Simulation summary

Crystal  Space group  System  Theory  Remark  Computed lowest direct band-gap energy E_dir [eV]  experimental value
CGeSi₁₄  P4̄2m, tetragonal  -  PBE  doubtful: the gap is so narrow that the bands may be crossed or inverted  0.290  -
high quartz (silicon(IV) oxide)  -  -  PBE  -  6.836  SiO2 (P42/mnm): optical gap 8.75 eV (single crystal, 290 K, optical absorption threshold)
PbFCl  P6₃/mmc, hexagonal  +0.5% uniaxial strain along [0001]  SCAN  -  3.757  unstrained PbFCl (P4/nmm): band gap 5.2 eV (single crystal, reflection spectroscopy)
B₄NP₃  R3m, rhombohedral  -  PBE  -  0.919  -
lead zirconium titanium oxide Pb₃ZrTi₂O₉  Pmm2, orthorhombic  -1% biaxial strain in the (001) plane  HSEsol  -  3.558  -
Mg₂AsI  P3m1, trigonal  -2.25% biaxial strain in the (10-10) plane  r2SCAN  -  2.408  -
aluminium antimonide (AlSb)  -  -  PBEsol  -  1.359  smallest direct gap 2.3 eV (zincblende, 0 K, at zone centre)
indium gallium aluminum arsenide InGa₂Al₂As₅  Cm, monoclinic  -2% uniaxial strain along [010]  PBEsol  -  0.469  -
AZTS (Ag₂ZnSnS₄)  I4̄2m, tetragonal  -  r2SCAN  -  0.669  -
aluminum orthotantalate (AlTaO₄)  Cmc2₁, orthorhombic  -  PBE0@PBE  -  5.808  -
Cd₄SnSiO₈  F4̄3m, cubic  -  HSE06@PBE  -  1.917  -
strontium zirconium nitride SrZrN₂  R3̄m, rhombohedral  -  HSE06@PBE  -  1.854  -
ordered Mg₀.₅Hg₀.₅Cl₂  P4̄m2, tetragonal  at 4 GPa  revPBE  -  2.462  -
lead cadmium telluride Pb₅CdTe₆  C2/m, monoclinic  +2% uniaxial strain along [100]  LDA  -  0.849  -
Cd₂ZnS₂Se  Imm2, orthorhombic  -1.2% uniaxial strain along [010]  HSE06@PBE  -  2.104  -
lead zirconium hafnium oxide Pb₂ZrHfO₆  P4mm, tetragonal  -  PBEsol  -  2.577  -
SnSSe  C2/m  -  LDA  -  0.901  -
cubic perovskite CsHgF₃  Pm3̄m, cubic  -  PBE  -  2.774  -
GaS  P-6m2  +1.5% biaxial strain in the (0001) plane  r2SCAN+D3(BJ)  -  1.815  unstrained GaS (P63/mmc): smallest direct gap 2.79 eV (powder, diffuse reflectance)
ordered CdSe₀.₂₅Te₀.₇₅  Cm, monoclinic  -  PBE  -  0.430  -
HfGeO4  Cmmm  -  r2SCAN  -  2.360  -
anatase titanium(IV) oxide  I4₁/amd, tetragonal  -  mBJ  -  3.534  smallest direct gap 3.98 eV (anatase, experiment quoted from earlier work)
ZnSnSi₂O₇  C2, monoclinic  -  PBEsol  -  3.230  -
Al8AsP3Sb4  R3m  at 4.5 GPa  PBE  -  0.295  -